First-principles data

| crystal | symmetry | method | remark | result | measured |
|---|---|---|---|---|---|
| ReMn2MgO6 | R3 | r2SCAN+U | the magnetic order is undecided | maximum local magnetic moment 4.06 μ_B; net magnetization 0.00 T | - |
| Mg4CuO5 | C2/m | r2SCAN+rVV10 | - | maximum local magnetic moment 0.60 μ_B; net magnetization 0.00 T; energy gain of the FM state over the most stable alternative spin configuration -102 meV per magnetic atom | - |
| Mg4Mn5(AsO4)6 | Pc | r2SCAN+U | the magnetic order is undecided | maximum local magnetic moment 4.28 μ_B; net magnetization 0.12 T; energy gain of the FM state over the most stable alternative spin configuration -6 meV per magnetic atom | - |
| Fe(OH)2Cl | P-421m | r²SCAN | - | maximum local magnetic moment 3.73 μ_B; net magnetization 0.00 T; energy gain of the FM state over the most stable alternative spin configuration -200.4 meV per magnetic atom | - |
| Fe2La5O12 | C2 | r2SCAN+U | - | maximum local magnetic moment 3.29 μ_B; net magnetization 0.29 T; energy gain of the FM state over the most stable alternative spin configuration 1 meV per magnetic atom | - |
| TcTiLaKO6 | P1 | r²SCAN | - | maximum local magnetic moment 1.54 μ_B; net magnetization 0.00 T; energy gain of the FM state over the most stable alternative spin configuration -95 meV per magnetic atom | - |
| Ni3La2Ba4O10 | Fmmm | r2SCAN+U | - | maximum local magnetic moment 1.58 μ_B; net magnetization 0.00 T; energy gain of the FM state over the most stable alternative spin configuration -144 meV per magnetic atom | - |
| OsRb2O4 | P-62m | r²SCAN | - | maximum local magnetic moment 0.62 μ_B; net magnetization 0.00 T; energy gain of the FM state over the most stable alternative spin configuration -189.3 meV per magnetic atom | - |
| VCrCd2O6 | P2_1/c | r2SCAN+U | - | maximum local magnetic moment 2.35 μ_B; net magnetization 0.00 T; energy gain of the FM state over the most stable alternative spin configuration -20 meV per magnetic atom | - |
| Mn2IrPt2Cu3 | P4/mmm | r²SCAN | - | maximum local magnetic moment 3.78 μ_B; net magnetization 0.00 T; magnitude of the spin polarization at the Fermi level 0.0 %; energy gain of the FM state over the most stable alternative spin configuration -165 meV per magnetic atom | - |
| MnRaO2 | Cmcm | r2SCAN+rVV10 | - | maximum local magnetic moment 2.53 μ_B; net magnetization 0.00 T; magnitude of the spin polarization at the Fermi level 0.0 %; energy gain of the FM state over the most stable alternative spin configuration -81.2 meV per magnetic atom | - |
| OsCuF6 | R-3 | r²SCAN | - | maximum local magnetic moment 1.22 μ_B; net magnetization 0.34 T; energy gain of the FM state over the most stable alternative spin configuration 9 meV per magnetic atom | - |
| Ca2CrOsO6 | P21/c | r²SCAN | - | maximum local magnetic moment 2.23 μ_B; net magnetization 0.00 T; energy gain of the FM state over the most stable alternative spin configuration -177 meV per magnetic atom | - |
| GaMnCoO4 | Imma | r2SCAN+U+rVV10 | - | maximum local magnetic moment 3.37 μ_B; net magnetization 0.00 T; energy gain of the FM state over the most stable alternative spin configuration -40 meV per magnetic atom | - |
| CsCrSe2O8 | P-3 | r²SCAN | - | maximum local magnetic moment 2.41 μ_B; net magnetization 0.00 T; energy gain of the FM state over the most stable alternative spin configuration -1 meV per magnetic atom | - |
| Al3FeO6 | Pm | r²SCAN | - | maximum local magnetic moment 3.84 μ_B; net magnetization 0.00 T; energy gain of the FM state over the most stable alternative spin configuration -152 meV per magnetic atom | - |
| Ga5Fe11Mn4 | P4/m | r²SCAN | - | maximum local magnetic moment 3.13 μ_B; net magnetization 1.86 T; magnitude of the spin polarization at the Fermi level 68 %; energy gain of the FM state over the most stable alternative spin configuration 55 meV per magnetic atom | - |
| CrMoO4 | Cmmm | r2SCAN+U | - | maximum local magnetic moment 2.43 μ_B; net magnetization 0.73 T; energy gain of the FM state over the most stable alternative spin configuration 23 meV per magnetic atom | - |
| CoCrO(AsO4) | C2/c | r²SCAN | - | maximum local magnetic moment 2.56 μ_B; net magnetization 0.00 T; energy gain of the FM state over the most stable alternative spin configuration -22 meV per magnetic atom | - |
| FeHf2Si2 | C2/m | r²SCAN | - | maximum local magnetic moment 1.52 μ_B; net magnetization 0.00 T; magnitude of the spin polarization at the Fermi level 0.0 %; energy gain of the FM state over the most stable alternative spin configuration -67 meV per magnetic atom | - |
| MnK4SCl4 | P3m1 | r2SCAN+rVV10 | - | maximum local magnetic moment 4.22 μ_B; net magnetization 0.00 T; energy gain of the FM state over the most stable alternative spin configuration -95 meV per magnetic atom | - |
| NpThCN | P4/nmm | r²SCAN | - | maximum local magnetic moment 2.84 μ_B; net magnetization 0.00 T; magnitude of the spin polarization at the Fermi level 0.0 %; energy gain of the FM state over the most stable alternative spin configuration -71.7 meV per magnetic atom | - |
| SnCo4Zr3 | R-3m | r²SCAN | - | maximum local magnetic moment 1.49 μ_B; net magnetization 0.36 T; magnitude of the spin polarization at the Fermi level 100 %; energy gain of the FM state over the most stable alternative spin configuration 108 meV per magnetic atom | - |
| FePbRa2O6 | I4mm | r²SCAN | - | maximum local magnetic moment 3.02 μ_B; net magnetization 0.00 T; energy gain of the FM state over the most stable alternative spin configuration -24 meV per magnetic atom | - |
| PbPdEu | Pnma | PBE | - | maximum local magnetic moment 6.74 μ_B; net magnetization 1.07 T; magnitude of the spin polarization at the Fermi level 40 %; energy gain of the FM state over the most stable alternative spin configuration 0.0 meV per magnetic atom | saturation moment per atom 2.133 μB (powder, in a saturating field, 3 K, vibrating sample magnetometry at 80 kOe) |
| chromium tritelluride (CrTe3) | R-3 | r2SCAN+rVV10 | - | maximum local magnetic moment 3.00 μ_B; net magnetization 0.00 T; magnitude of the spin polarization at the Fermi level 0.0 %; energy gain of the FM state over the most stable alternative spin configuration -66 meV per magnetic atom | - |
| ZrPO4 | I4_1/amd | r²SCAN | - | maximum local magnetic moment 0.50 μ_B; net magnetization 0.00 T; energy gain of the FM state over the most stable alternative spin configuration -1 meV per magnetic atom | - |
| MoBrF2 | C2/m | r2SCAN+rVV10 | - | maximum local magnetic moment 1.31 μ_B; net magnetization 0.00 T; energy gain of the FM state over the most stable alternative spin configuration -208 meV per magnetic atom | - |
| PtPdV6 | Pm-3 | r²SCAN | - | maximum local magnetic moment 0.81 μ_B; net magnetization 0.00 T; magnitude of the spin polarization at the Fermi level 0.0 %; energy gain of the FM state over the most stable alternative spin configuration -24 meV per magnetic atom | - |
| Fe4YGe2 | Pnnm | PBE | - | maximum local magnetic moment 2.01 μ_B; net magnetization 0.00 T; magnitude of the spin polarization at the Fermi level 0.0 %; energy gain of the FM state over the most stable alternative spin configuration -59 meV per magnetic atom | ordered moment 0.63 μB (polycrystal, for Fe, 1.5 K, neutron powder diffraction) |
| GdVO4 | I41/a | r²SCAN | - | maximum local magnetic moment 6.89 μ_B; net magnetization 0.00 T; energy gain of the FM state over the most stable alternative spin configuration -1 meV per magnetic atom | - |
| MnSrO2 | P2/m | r2SCAN+U | - | maximum local magnetic moment 4.30 μ_B; net magnetization 0.00 T; energy gain of the FM state over the most stable alternative spin configuration -53 meV per magnetic atom | - |